DFT results

crystal & space group & system & lab value & theory & theoretical band gap [eV] \\
\hline
gold iodide (AuI) & No. 12 & - & - & TASK & 1.71 \\
wurtzite-kesterite SnZnAg$_2$S$_4$ & - & (001) plane strained biaxially by +1.5%, remaining dimensions unchanged & - & HISS+SOC & 2.40 \\
ordered Mg$_{0.75}$Cd$_{0.25}$S & No. 65 & - & - & HSE06 & 2.56 \\
Ta$_2$CO & No. 123 & - & - & PBEsol & 0.00 \\
AgKC$_2$N$_2$ & No. 12 & - & - & PBEsol & 3.37 \\
ordered Hg$_{0.4}$Zn$_{0.6}$S$_{0.8}$Se$_{0.2}$ & No. 160 & - & - & TPSSh & 0.50 \\
Zn2SiO4 & I-42m & +0.5% uniaxial strain along [001] & unstrained Zn2SiO4 (willemite, R-3): band gap = 5.4 eV & PBEsol & 2.64 \\
2H-SiC & - & uniaxial [11-20] strain of -0.5% & unstrained SiC (P63mc): band gap = 3.33 eV (optical) & SOGGA11-X & 5.01 \\
magnesium calcium oxide (Mg$_3$CaO$_4$) & No. 65 & - & - & HSE06 & 5.78 \\
intermetallic GaAl$_5$ & No. 187 & - & - & HSE06 & 0.00 \\
ordered Sc$_{0.75}$In$_{0.25}$N & No. 123 & uniaxial [001] strain of +0.5% & - & HSE06 & 1.39 \\
intermetallic Rh$_2$Ru & No. 71 & - & - & HSE06 & 0.00 \\
Zn4InGaO7 & P63/mmc & +2.4% biaxial strain in the (0001) plane & Zn4InGaO7 (amorphous): optical gap = 2.85 eV (298 K, nominal target composition, film Zn content differs, Tauc plot) & r2SCAN & 1.51 \\
barium iridium germanide (BaIrGe$_3$) & No. 107 & - & - & MS2 & 0.00 \\
B$_5$N$_2$P$_2$As & No. 119 & - & - & r2SCAN50 & 3.48 \\
Ag$_3$PO$_4$ & No. 164 & uniaxial [11-20] strain of +0.5% & - & DD-PBE0 & 2.37 \\